{"formula": "Tl₃AsSe₃(112̄0) surface", "sg": "R3m", "case": "14.7 Å slab", "xc": "DFT (PBEsol)", "electron affinity χ [eV]": 3.83}
{"formula": "Cu2GaAlO4", "sg": "C2/m", "case": "(010) surface, 5.9 Å film", "xc": "DFT (PBE)", "electron affinity χ [eV]": 3.89}
{"formula": "chalcopyrite CuGaS₂(110) surface", "case": "7.6 Å slab", "xc": "DFT-LDA", "electron affinity χ [eV]": 4.25}
{"formula": "GaAlAs₂(112̄0) surface", "sg": "P3m1", "case": "6.0 Å slab", "xc": "WC", "electron affinity χ [eV]": 4.46}
{"formula": "4H-Ge", "sg": "P63/mmc", "case": "(0001) surface, 13.3 Å film, hydrogen-capped", "xc": "DFT (PBE)", "electron affinity χ [eV]": 4.24}
{"formula": "Na₃Li₃Cl₄I₂(110) surface", "sg": "P2/m", "case": "3.5 Å slab", "xc": "HSE06@PBE", "electron affinity χ [eV]": 2.25}
{"formula": "MgSnO₂(010) surface", "sg": "P2₁/m", "case": "5.3 Å slab", "xc": "DFT (PBE)", "electron affinity χ [eV]": 2.93}
{"formula": "cubic InP(110) surface", "sg": "F4̄3m", "case": "12.4 Å slab", "experiment": "electron affinity 4.38 eV (single crystal, (110) face, photoelectric threshold minus gap)", "xc": "PBE0@PBE", "electron affinity χ [eV]": 3.46}
{"formula": "wurtzite InSb", "sg": "P63mc", "case": "(10-10) surface, 4.0 Å film", "experiment": "InSb (F-43m): electron affinity 4.59 eV (300 K)", "xc": "HSE06 hybrid DFT", "electron affinity χ [eV]": 3.40}
{"formula": "sphalerite (ZnS)", "case": "(110) face, 3.9 Å slab", "experiment": "electron affinity 3.8 eV ((110) face, photoemission ionisation energy minus band gap)", "xc": "LAK", "electron affinity χ [eV]": 2.99}
{"formula": "Ca2SbCl", "sg": "P3m1", "case": "(11-20) surface, 6.9 Å film", "xc": "DFT (PBEsol)", "electron affinity χ [eV]": 2.87}
{"formula": "GaAl₂P₃(112̄0) surface", "sg": "P3m1", "case": "3.8 Å slab", "xc": "DFT-LDA", "electron affinity χ [eV]": 4.03}